LDA run on chalcopyrite copper gallium diselenide (I-42d) finished: lattice constant a = 5.520 Å, lattice constant c = 10.98 Å, density = 5.783 g/cm³, mean distance to the nearest neighbour = 2.372 Å, shortest distance from Cu to another atom = 2.358 Å [experiment: a = 5.618 Å, density = 5.56 g/cm³ (chalcopyrite)]
PBEsol run on LiScS2 (R-3m) finished: lattice constant a = 3.646 Å, lattice constant c = 17.98 Å, density = 2.791 g/cm³, mean distance to the nearest neighbour = 2.571 Å, shortest distance from Li to its first shell of neighbours = 2.611 Å, longest distance from Li to its first shell of neighbours = 2.611 Å [experiment: a = 3.687 Å (powder diffraction)]
rev-vdW-DF2 run on rhombohedral Sc2Ge3Te6 (R3m), under biaxial strain of +1% in the (0001) plane finished: lattice constant a = 4.128 Å, lattice constant c = 64.24 Å, density = 5.640 g/cm³, mean distance to the nearest neighbour = 2.847 Å, shortest distance from Ge to its first shell of neighbours = 2.793 Å, longest distance from Ge to its first shell of neighbours = 2.813 Å
PBEsol run on monoclinic CrFeB8 (P2/m), under biaxial strain of -2.4% in the (001) plane finished: lattice constant a = 4.472 Å, lattice constant b = 2.853 Å, lattice constant c = 5.388 Å, density = 4.694 g/cm³, mean distance to the nearest neighbour = 1.771 Å, shortest distance from B to its first shell of neighbours = 1.704 Å
PBE run on orthorhombic PtPdGe2 (Pmn21) finished: lattice constant a = 3.693 Å, lattice constant b = 5.816 Å, lattice constant c = 6.235 Å, density = 11.08 g/cm³, mean distance to the nearest neighbour = 2.513 Å, shortest distance from Pd to its first shell of neighbours = 2.507 Å
PBE+D3(BJ) run on trigonal TiSnS4 (P3m1), at p = 2 GPa finished: lattice constant a = 3.502 Å, lattice constant c = 11.09 Å, density = 4.158 g/cm³, mean distance to the nearest neighbour = 2.484 Å, shortest distance from Ti to its first shell of neighbours = 2.434 Å, longest distance from Ti to its first shell of neighbours = 2.441 Å
PBEsol run on Li2La2Zr3Se10 (I4/mmm), at 4 GPa finished: lattice constant a = 5.084 Å, lattice constant c = 29.32 Å, density = 5.940 g/cm³, mean distance to the nearest neighbour = 2.618 Å, mean distance from the Zr site to its 6 nearest neighbours = 2.595 Å
PBEsol run on rhombohedral copper aluminum ditelluride (R3m) finished: lattice constant a = 4.255 Å, lattice constant c = 20.63 Å, density = 5.325 g/cm³, mean distance to the nearest neighbour = 2.549 Å [experiment: CuAlTe2 (chalcopyrite, I-42d): density = 5.5 g/cm³]
PBEsol run on monoclinic MnFeCo2Ni4 (C2/m), uniaxial [001] strain of -2.4% finished: lattice constant a = 8.559 Å, lattice constant b = 4.914 Å, lattice constant c = 4.833 Å, density = 9.161 g/cm³, mean distance to the nearest neighbour = 2.417 Å, shortest distance from Mn to its first shell of neighbours = 2.417 Å
r2SCAN run on tetragonal silver gallium sulfide finished: lattice constant a = 5.749 Å, lattice constant c = 10.40 Å, density = 4.670 g/cm³, mean distance to the nearest neighbour = 2.353 Å [experiment: a = 5.757, c = 10.304 Å (chalcopyrite), density = 4.58 g/cm³]
PBE run on rhombohedral CdMn2ZnTe4 (R3m) finished: lattice constant a = 4.518 Å, lattice constant c = 44.07 Å, density = 5.104 g/cm³, mean distance to the nearest neighbour = 2.733 Å, shortest distance from Zn to its first shell of neighbours = 2.685 Å, longest distance from Zn to its first shell of neighbours = 2.739 Å
PBEsol run on rhombohedral MgCdSSe (R3m), uniaxial [0001] strain of +1.2% finished: lattice constant a = 4.149 Å, lattice constant c = 20.52 Å, density = 4.036 g/cm³, mean distance to the nearest neighbour = 2.500 Å, shortest distance from S to its first shell of neighbours = 2.450 Å, longest distance from S to its first shell of neighbours = 2.544 Å
PBE+D3(BJ) run on hexagonal WSTe (P-6m2), at p = 3 GPa finished: lattice constant a = 3.276 Å, lattice constant c = 12.59 Å, density = 9.753 g/cm³, mean distance to the nearest neighbour = 2.558 Å, shortest distance from Te to its first shell of neighbours = 2.685 Å, longest distance from Te to its first shell of neighbours = 2.685 Å
PBE run on tetragonal Ba2PbHf3O9 (P4/mmm), under biaxial strain of +1.5% in the (110) plane finished: lattice constant a = 4.197 Å, lattice constant c = 12.74 Å, density = 8.598 g/cm³, mean distance to the nearest neighbour = 2.268 Å, shortest distance from Pb to its first shell of neighbours = 2.930 Å, longest distance from Pb to its first shell of neighbours = 3.004 Å
PBE+D3(BJ) run on trigonal ordered WS1.5Se0.5 (P3m1), at p = 1.5 GPa finished: lattice constant a = 3.171 Å, lattice constant c = 12.09 Å, density = 8.567 g/cm³, mean distance to the nearest neighbour = 2.425 Å, shortest distance from W to its first shell of neighbours = 2.401 Å, longest distance from W to its first shell of neighbours = 2.522 Å
PBEsol run on rhombohedral ordered Ga0.5Al1.5O3 (R-3), under biaxial strain of -1% in the (0001) plane finished: lattice constant a = 4.799 Å, lattice constant c = 13.98 Å, density = 4.408 g/cm³, mean distance to the nearest neighbour = 1.855 Å, shortest distance from Al to its first shell of neighbours = 1.832 Å, longest distance from Al to its first shell of neighbours = 1.997 Å
PBE run on orthorhombic TiWO5 (Amm2) finished: lattice constant a = 3.787 Å, lattice constant b = 3.825 Å, lattice constant c = 12.84 Å, density = 5.564 g/cm³, mean distance to the nearest neighbour = 1.896 Å, shortest distance from W to its first shell of neighbours = 1.824 Å
PBE run on orthorhombic ErCr6Si6 (Cmcm) finished: lattice constant a = 8.099 Å, lattice constant b = 17.18 Å, lattice constant c = 4.974 Å
PBE run on monoclinic TiWNi2Si4 (P2/m), at p = 8 GPa finished: lattice constant a = 4.407 Å, lattice constant b = 3.384 Å, lattice constant c = 6.864 Å, density = 7.484 g/cm³, mean distance to the nearest neighbour = 2.391 Å, shortest distance from Ni to its first shell of neighbours = 2.327 Å
PBEsol run on MgCd3Zn2Te6 (P3m1) finished: lattice constant a = 4.469 Å, lattice constant c = 22.17 Å, density = 5.445 g/cm³, mean distance to the nearest neighbour = 2.725 Å
PBEsol run on trigonal La2YLuO6 (P3m1), under biaxial strain of -2% in the (0001) plane finished: lattice constant a = 3.686 Å, lattice constant c = 11.98 Å, density = 7.513 g/cm³, mean distance to the nearest neighbour = 2.294 Å, shortest distance from Lu to its first shell of neighbours = 2.186 Å, longest distance from Lu to its first shell of neighbours = 2.193 Å
PBEsol run on hexagonal HfRe2 (P63/mmc), under biaxial strain of +1.5% in the (0001) plane finished: lattice constant a = 5.302 Å, lattice constant c = 8.440 Å, density = 17.81 g/cm³, mean distance to the nearest neighbour = 2.725 Å, shortest distance from Re to its first shell of neighbours = 2.562 Å, longest distance from Re to its first shell of neighbours = 2.740 Å [experiment: unstrained HfRe2 (P63/mmc): a = 5.239, c = 8.584 Å]
rev-vdW-DF2 run on theophrastite (H2NiO2) finished: lattice constant a = 3.143 Å, lattice constant c = 4.445 Å, density = 4.049 g/cm³, mean distance to the nearest neighbour = 1.198 Å, shortest distance from Ni to its first shell of neighbours = 2.071 Å, longest distance from Ni to its first shell of neighbours = 2.071 Å [experiment: a = 3.116 Å (β, powder, X-ray diffraction), density = 3.95 g/cm³ (theophrastite, calculated from X-ray cell)]
r2SCAN run on marcasite-type osmium diantimonide, uniaxial [100] strain of +2% finished: lattice constant a = 6.085 Å, lattice constant b = 6.690 Å, lattice constant c = 3.220 Å, density = 10.99 g/cm³, mean distance to the nearest neighbour = 2.649 Å, shortest distance from Sb to its first shell of neighbours = 2.649 Å [experiment: OsSb2 (Pnnm): a = 5.912, b = 6.653, c = 3.196 Å (diffraction, on the paper's own axes); unstrained OsSb2 (loellingite, Pnnm): density = 11.291 g/cm³]